Calculations on VSb2 (space group I4/mcm) (on the lattice of FeSb2) with HSE yield a calculated E$_{g}$ of 0.00 eV.

Calculations on Si3GeCl8 (space group Pm) with DSH yield a calculated E$_{g}$ of 4.27 eV.

With GGA-PBEsol, we obtain for La$_{2}$PtRu$_{3}$ (space group R$\bar{3}$m) an a-axis lattice constant of 5.295 Å, a unit-cell edge length c of 13.74 Å, a mass per unit volume of 11.59 g cm⁻³ and an average nearest-neighbor distance of 2.823 Å.

With HSE, we obtain for NaAgCdSnO4 (space group I-4) a calculated direct band gap of 1.771 eV.

With LC-ωPBE, we obtain for Cs3RbAg2Bi2 (space group Pm) a volume per atom of 42.4 Å³/atom.

With HSE, we obtain for ordered Sc$_{0.5}$Ga$_{0.25}$Al$_{0.25}$N (space group C2/m) a calculated E$_{g}$ of 2.28 eV.

Calculations on Cl$_{6}$GeK$_{2}$ (space group I4/m) with MACE-MPA-0 (machine-learned potential) yield an E$_{form}$ of -1.49 eV atom⁻¹.

Calculations on CsSSnTe$_{2}$ (space group P1) with LDA yield a m$_{e}$* of 0.22 mₑ.

Calculations on ordered Sn$_{0.25}$Ge$_{0.75}$O (space group P1) (+2.25% biaxial strain in the (001) plane) with r2SCAN+rVV10 yield an energy difference ΔE with respect to the unstrained lattice of 3.392 meV/atom and a direction-averaged in-plane stress σ$_{ip}$ (positive for tension) of 1.399 GPa.

With GFN1-xTB (tight binding), we obtain for ordered Ge$_{0.625}$Si$_{0.375}$ (space group Pm) (+1.2% biaxial strain in the (001) plane) a lowest zone-center optical phonon frequency (negative if imaginary) of 55.73 1/cm.

With r²SCAN, we obtain for ZrWN (space group P31m) a volume per atom of 13.7 Å³/atom.

Calculations on HgI (space group Cmme) with rVV10 (remark: without LO-TO splitting) yield a highest-frequency Γ mode without LO–TO splitting of 116 1/cm. In the lab, HgI (I4/mmm) shows a highest zone-centre phonon of 194 cm⁻¹ (Raman and infrared spectroscopy).

With GGA-PBEsol, we obtain for GaAlNAs (space group Pmn21) an E$_{form}$ of -0.34 eV atom⁻¹.

With r²SCAN, we obtain for HgPbS$_{2}$Sn$_{4}$Te$_{4}$ (space group Cm) a bulk elastic modulus of 21 GPa.

Calculations on CaCu (space group Cmcm) (on the lattice of SrCu) with r²SCAN yield an average nearest-neighbor distance of 2.761 Å and a ⟨d$_{NN}$⟩ (Ca site, 6-fold coordination) of 3.207 Å.

Calculations on InAl2GaPSb3 (space group Cm) with r²SCAN yield a volume per atom of 28.2 Å³/atom.

With BLYP, we obtain for gallium arsenate (space group I$\bar{4}$) (remark: doubtful) a m$_{h}$* (harmonic average over directions) of 4.133 mₑ.

With GGA-PBEsol, we obtain for magnesium telluride (space group F$\bar{4}$3m) (+2% uniaxial strain along [110], other dimensions held) a calculated E$_{g}$ of 2.21 eV. Measurements on unstrained MgTe (F-43m) find a band gap of 3.5 eV (quoted in the Experimental column of Table 1).

With vdW-DF3-opt2, we obtain for Y3ScIr4 (space group P4/mmm) an E$_{form}$ of -0.89 eV atom⁻¹.

With GGA-PBEsol, we obtain for CsAgI2 (space group P4/nmm) (on the lattice of CsAgBr2) a static relative permittivity of 7.6.

With GGA-PBEsol, we obtain for GaAlB2P4 (space group Amm2) (remark: without LO-TO splitting) a highest-frequency Γ mode without LO–TO splitting of 671 1/cm.

Calculations on Sr2Mn2SnGe (space group Imma) with r²SCAN (remark: not the ground state; doubtful) yield a bulk elastic modulus of 43 GPa.

Calculations on zinc-blende gallium nitride (space group F$\bar{4}$3m) (+3% shear strain between [110] and [001]) with DD-r2SCANH+SOC yield a calculated E$_{g}$ of 3.36 eV. When unstrained GaN (cubic, F-43m) is measured, the band gap is 3.3 eV.

Calculations on Ag2Pb2Se3 (space group C2/m) with GGA-PBEsol yield a calculated E$_{g}$ of 0.00 eV.